Relaxed structures from a DFT study of Pd on Ge's site in Ge (Fd-3m)

They can include metastable forms and reference structures, such as a clean host or a free molecule. Learned potentials proposed many of the starting structures, and made any amorphous part.

A periodic cell (Ge53Pd, charge -4), relaxed in r2SCAN with forces of up to 0.11 eV/Å left:
54
Lattice="8.5147 -8.5147 0 8.5147 0 8.5147 0 -8.5147 8.5147" pbc="T T T"
Ge 1.992 -0.574 1.932
Ge 7.778 -6.347 2.047
Ge 4.907 -3.482 2.154
Ge 9.308 -10.574 3.491
Ge 6.409 -7.71 3.525
Ge 3.536 -4.952 3.603
Ge 7.813 -9.207 4.885
Ge 10.632 -6.387 4.892
Ge 4.951 -6.415 4.983
Ge 2.071 -3.541 4.972
Ge 7.827 -3.531 4.991
Ge 4.964 -0.649 4.97
Ge 9.302 -13.512 6.442
Ge 12.086 -10.665 6.386
Ge 6.423 -10.624 6.369
Ge 9.228 -7.807 6.367
Ge 3.533 -7.742 6.434
Ge 6.354 -4.944 6.404
Ge 7.799 -12.092 7.801
Ge 4.949 -9.237 7.78
Ge 10.654 -9.231 7.801
Ge 7.798 -6.386 7.798
Ge 13.525 -6.376 7.809
Ge 10.663 -3.542 7.78
Ge 2.044 -6.481 7.906
Ge 4.957 -3.543 7.875
Ge 7.911 -0.638 7.905
Pd 9.109 -16.205 9.23
Ge 12.024 -13.525 9.17
Ge 9.223 -10.659 9.238
Ge 14.95 -10.61 9.168
Ge 6.365 -7.809 9.233
Ge 12.087 -7.803 9.237
Ge 9.226 -4.952 9.229
Ge 6.319 -13.405 9.312
Ge 3.501 -10.603 9.267
Ge 10.639 -12.11 10.648
Ge 13.542 -9.219 10.642
Ge 7.813 -3.504 10.65
Ge 7.8 -9.227 10.659
Ge 4.918 -6.392 10.651
Ge 10.647 -6.382 10.655
Ge 11.987 -16.399 12.013
Ge 12.07 -10.641 12.045
Ge 9.131 -13.491 12.056
Ge 14.925 -13.504 12.052
Ge 6.368 -10.629 12.121
Ge 9.233 -7.811 12.105
Ge 13.497 -12.074 13.47
Ge 10.667 -9.243 13.523
Ge 7.807 -6.388 13.54
Ge 12.059 -13.521 14.886
Ge 9.174 -10.636 14.948
Ge 14.937 -16.397 14.967
